tetragonal ScFe2Si2 (space group No. 139), compare: elements by DFT-PBEsol → V0 (PBEsol) 13.53 Å³/atom, E_form at the PBEsol level -0.683 eV/atom, largest magnetic moment on any atom in GGA-PBEsol 0.41 μ_B; vs measured: ScFe2Si2 (Pbcm): volume = 13.44 Å³/atom (diffraction)